Crystal; Symmetry; Case; Theory; Remark; Result; lab value
WPtAl; P4/nmm; -; DFT-PBEsol; -; resistivity at 300 K 13 μΩ cm; -
2H-WSe2; -; -1% axial strain in the [11-20] direction; HSE06+D3(BJ); -; calculated band gap 1.5 eV; unstrained WSe2 (P63/mmc): band gap = 1.2 eV (indirect)
LaGdY2Bi2; C2/m; -; SevenNet-0 (machine-learned potential); -; "highest zone-centre vibration of the computed cell 116.0 cm⁻¹; energy of mixing from LaYBi and GdYBi in the I4/mmm structure 9.879 meV/atom"; -
W4S3Se5; P3m1; -; HSE06+D3(BJ); -; formation energy -0.8 eV per atom; -
Ca2ZrMnO6; Fm-3m; at the lattice parameters of Sr2ZrMnO6; DFT (r2SCAN); -; net magnetic moment 0.3 μB per atom; -
MgZn3Zr4Rh4; I4mm; -1.6% axial strain in the [001] direction; DFT-PBEsol; -; "density of states within about 0.4 eV of the Fermi level 0.605 states/eV per atom; energy relative to the unstrained cell 1.867 meV/atom; uniaxial stress, positive in tension -2.288 GPa"; -
InAl4PAs4; R3m; +3% (0001) biaxial strain, out-of-plane dimension fixed; DFT (r2SCAN); -; "energy relative to the unstrained cell 22.47 meV/atom; mean in-plane stress, positive in tension 4.817 GPa"; -
Ni3Pb; P63/mmc; -; MS-B86bl; -; formation energy 0.1 eV per atom; -
TlInBr2Cl; P1; -; GW (G0W0@r2SCAN); -; calculated band gap 2.6 eV; -
HfZrSe2Te2; P2/m; -; r2SCAN+D3(BJ); -; density of states within about 0.2 eV of the Fermi level 0.117 states/eV per atom; -
hexagonal delafossite ScCuO2; -; -1% axial strain in the [0001] direction; DFT (r2SCAN); -; volume 13 Å³ per atom; unstrained ScCuO2 (P63/mmc): volume = 12.74 Å³/atom (290 K, diffraction)
MoCu; P63/mmc; -; PET-MAD-S 1.6 (machine-learned potential); -; volume 15 Å³ per atom; -
Nb4GeC2Sb; P-6m2; -; optB88-vdW; -; density of states within about 0.2 eV of the Fermi level 0.552 states/eV per atom; -
ordered InP0.5Sb0.5; I-42d; -; DFT-PBEsol; -; bulk modulus 53 GPa; -
YCuMnGe2; I-4m2; +1.5% axial strain in the [110] direction; hybrid DFT (HSE06); -; lowest optical phonon at the zone centre (negative if imaginary) 85.69 cm⁻¹; -
CsNa2Au3Bi2; R-3m; -; optPBE-vdW; doubtful: it relaxed to a cell whose proportions differ from the given one's by over 8%; elastic Debye temperature 113.6 K; -
Cd3PBrI2; Pm; -; AM05; -; calculated band gap 1.3 eV; -
InGaScAsS3; Cm; -; DFT (r2SCAN); -; "density 3.588 g/cm³; mean distance to the nearest neighbour 2.353 Å; lattice constant b 3.983 Å; lattice constant c 6.793 Å; β of the conventional cell 99.78 °; mean distance from Ga to its 4 nearest neighbours 2.369 Å"; -
NiAs-type NbS; -; +1.5% (10-10) biaxial strain; vdW-DF3-opt1; -; lowest optical phonon at the zone centre (negative if imaginary) 136.3 cm⁻¹; -
Na3Ag2AuF6; C2/m; +1.6% (001) biaxial strain; r2SCAN+D3(BJ)-ATM; -; "mean electronic relative permittivity 3.137; long-wavelength refractive index (mean over directions) 1.771"; -
Na2HgSiS4; I-42m; -; PET-OMat-S (machine-learned potential); without LO-TO splitting; highest zone-center phonon frequency 504 cm⁻¹; -
MgLa2SiO6; I4/m; -1.2% (001) biaxial strain; r2SCAN+D3(BJ)-ATM; -; "mean electronic relative permittivity 4.377; long-wavelength refractive index (mean over directions) 2.092; birefringence (extraordinary less ordinary index) 0.037"; -
Mg3ZnSe4; Cmmm; -; DFT (r2SCAN); doubtful; hole mass (harmonic mean over directions) 0.589 m_e; -
Mg2CdZn2Se5; R3m; +1.5% (0001) biaxial strain; DFT (r2SCAN); -; "lattice constant a 4.206 Å; lattice constant c 50.51 Å; density 4.420 g/cm³; mean distance to the nearest neighbour 2.526 Å; shortest distance from Se to its first shell of neighbours 2.452 Å; longest distance from Se to its first shell of neighbours 2.648 Å"; -
Ag2CdGeTe4; I-4; -; DFT-PBEsol; -; bulk modulus 46 GPa; -
Cs2TlCl5; I4mm; -; r2SCAN+D4; -; "lowest optical phonon at the zone centre (negative if imaginary) 27.63 cm⁻¹; mean electronic relative permittivity 2.732; long-wavelength refractive index (mean over directions) 1.653"; -
Cu2ZnGeSeSTe2; Cm; on the lattice of Cu2ZnSiSeSTe2; DFT (LDA); -; density of states within about 0.2 eV of the Fermi level 0.117 states/eV per atom; -
NiCo2Sn2; P3m1; -; r2SCAN+rVV10; -; density of states within about 0.2 eV of the Fermi level 0.907 states/eV per atom; -
NaMnO2; P2/c; -; HISS; -; calculated band gap 4.4 eV; -
CoAl2Cu; P4/mmm; -; optB86b-vdW; -; "density of states within about 0.4 eV of the Fermi level 0.416 states/eV per atom; spin polarisation near the Fermi level -3.56 %; largest spin moment on one atom 0.454 μB"; -
LaInSeS; Pm; -; DFT (r2SCAN); -; hole mass (harmonic mean over directions) 0.428 m_e; -
Mg2Zn2S3Te; P3m1; -; WC; doubtful: the gap is so narrow that the bands may be crossed or inverted; calculated band gap 0.1 eV; -